Simulation summary

Formula	Symmetry	System	Functional	Remark	Result	experimental value
NaHSe	P2$_{1}$/m, #11	-	DFT (PBEsol)	-	elastic Debye temperature θ$_{D}$ 193.7 K	-
Hf2Co6B	Fm-3m	-	PET-OMat-S (machine-learned potential)	-	V/N 11.8 Å3/atom	-
Pd$_{6}$InSn$_{2}$	C2/m, #12	-	DFT (PBEsol)	-	crystallographic density D$_{x}$ 11.08 g cm⁻³; mean NN distance 2.687 angstrom; unit cell dimension a 8.651 angstrom; unit-cell parameter b 4.703 angstrom; c-axis lattice parameter 7.360 angstrom; ∠(a, c) of the conventional cell 97.48 °	-
Hf4FeCu3	P4/mmm	-	SevenNet-0 (machine-learned potential)	-	V/N 16.5 Å3/atom	-
Mg$_{4}$ZnCdO$_{6}$	C2, #5	-	mTASK	-	calculated direct band gap 4.017 eV	-
β-BaCu$_{2}$S$_{2}$	-	-0.75% axial strain in the [110] direction	PET-MAD-S 1.6 (machine-learned potential)	without LO-TO splitting	highest Γ-point phonon frequency 297 cm^-1	-
Co$_{3}$PdTe$_{8}$	C2/m, #12	+0.8% axial strain in the [010] direction	DFT (PBEsol)	-	average DOS within approximately ±0.4 eV of the Fermi level 0.534 states/eV per atom; strain energy 0.326 meV per atom; uniaxial normal stress (compression negative) 0.522 GPa	-
TaRuFeIn	F$\bar{4}$3m, #216	-	HSE06 hybrid DFT	-	min. optical phonon freq. at Γ (imag. as negative) 159.2 cm^-1	-
Au$_{3}$CuIn$_{2}$	P3m1, #156	lattice fixed to that of Au$_{3}$AgIn$_{2}$	r2SCAN meta-GGA	-	calculated band gap 0.00 eV	-
Rh$_{2}$CoPb	I4/mmm, #139	-	DFT (PBEsol)	-	unit cell dimension a 4.039 angstrom; c-axis lattice parameter 7.309 angstrom; crystallographic density D$_{x}$ 13.14 g cm⁻³; mean NN distance 2.724 angstrom	-
BaMgCu$_{2}$P$_{2}$	P$\bar{3}$m1, #164	-	r2SCAN meta-GGA	-	ΔH$_{f}$ -0.70 eV per atom	-
ordered LiSn$_{0.5}$Ge$_{0.5}$O$_{2}$	Cm, #8	-	SevenNet-0 (machine-learned potential)	without LO-TO splitting	highest Γ-point phonon frequency 656 cm^-1	-
La$_{2}$Ni$_{4}$CuSi$_{3}$	P$\bar{4}$m2, #115	-0.5% (110) biaxial strain	r2SCAN meta-GGA	-	R at 589 nm 53.33 %; optical constant n at 589 nm 2.575; k at 589 nm 3.047; optical constant n at 193 nm 1.613; k at 193 nm 1.938	-
NiZn$_{13}$	C2/m, #12	-	MACE-MPA-0 (machine-learned potential)	-	compression modulus 77 GPa	-
V$_{6}$MnCo	Cmmm, #65	P = 2.5 GPa	r2SCAN meta-GGA	-	V/N 12.1 Å3/atom	-
gamma-InSe	R3m	+2.4% biaxial strain in the (10-10) plane, other dimensions held	rev-vdW-DF2	-	strain energy 5.538 meV per atom; average of the two in-plane principal stresses (tension taken as positive) 1.179 GPa	-
C$_{2}$H$_{4}$N$_{4}$	Cc, #9	-	PET-MAD-S 1.6+D3(BJ) (machine-learned potential)	-	V/N 9.6 Å3/atom	volume 10.35 Å³/atom (296 K, diffraction)
In3S4	P-43m	-	HSE06 hybrid DFT	without LO-TO splitting	highest Γ-point phonon frequency 272 cm^-1	-
ZrMoNi$_{2}$Si$_{4}$	P4mm, #99	-	PET-OMat-S (machine-learned potential)	without LO-TO splitting	highest Γ-point phonon frequency 380 cm^-1	-
CdIn4P4S	R3m	+1% biaxial strain in the (0001) plane	r2SCAN meta-GGA	-	V/N 26.1 Å3/atom	-
MnFeZrGe2	I-4m2	+2% biaxial strain in the (110) plane	DFT (PBEsol)	-	unit cell dimension a 3.757 angstrom; c-axis lattice parameter 10.75 angstrom; crystallographic density D$_{x}$ 7.606 g cm⁻³; mean NN distance 2.479 angstrom; shortest Fe nearest-neighbour distance 2.377 angstrom; maximum distance from Fe to its first-shell neighbors 2.701 angstrom	-
Y$_{3}$Cu$_{2}$In$_{3}$	P$\bar{6}$2m, #189	-	WC	-	calculated band gap 0.00 eV	-
U3O8	Cmmm	-	r2SCAN meta-GGA	-	max. atomic spin moment m$_{s}$ 1.040 Bohr magnetons	-
Co3Sn2Pd2Ni	P-4m2	-	MACE-MPA-0 (machine-learned potential)	doubtful: it relaxed to a cell whose proportions differ from the given one's by over 8%	arithmetic mean of the Voigt and Reuss shear moduli 38.87 GPa; aggregate Young's modulus Y (VRH) 106.5 GPa; C11 184.0 GPa; C12 117.6 GPa; C13 126.3 GPa; C33 141.1 GPa	-
MoRhNiAg	P4mm, #99	-	PET-OMat-S (machine-learned potential)	-	ΔH$_{f}$ 0.22 eV per atom	-
La3AuN3	P4/mmm	-	HSE03+SOC	-	calculated band gap 0.00 eV	-
BaMg$_{2}$P$_{2}$O$_{8}$	P$\bar{3}$, #147	-3% (0001) biaxial strain	r2SCAN meta-GGA	-	strain energy 10.66 meV per atom; average of the two in-plane principal stresses (tension taken as positive) -3.484 GPa	-
LaMnSiN	P4/nmm, #129	opposite spins on successive (110) layers	HSE06 hybrid DFT	-	average DOS within approximately ±0.4 eV of the Fermi level 0.188 states/eV per atom; max. atomic spin moment m$_{s}$ 3.061 Bohr magnetons	-
PbZrO3	Amm2	+4.5% shear strain between [100] and [010]	optB88-vdW	-	calculated band gap 2.63 eV	-
Cu2Co8In5Ga	I4/mmm	-	r2SCAN meta-GGA	-	average DOS within approximately ±0.4 eV of the Fermi level 0.748 states/eV per atom; degree of spin polarisation around E$_{F}$ -50.08 %; max. atomic spin moment m$_{s}$ 1.736 Bohr magnetons	-
CoAl2	I4/mmm	-	DFT (PBEsol)	-	C13 118.0 GPa; C33 215.6 GPa; C44 149.9 GPa; Poisson's ratio from the Hill-averaged bulk and shear moduli 0.303	-
Ta2NbVO10	Cm	-	PET-OMat-S (machine-learned potential)	-	V/N 13.6 Å3/atom	-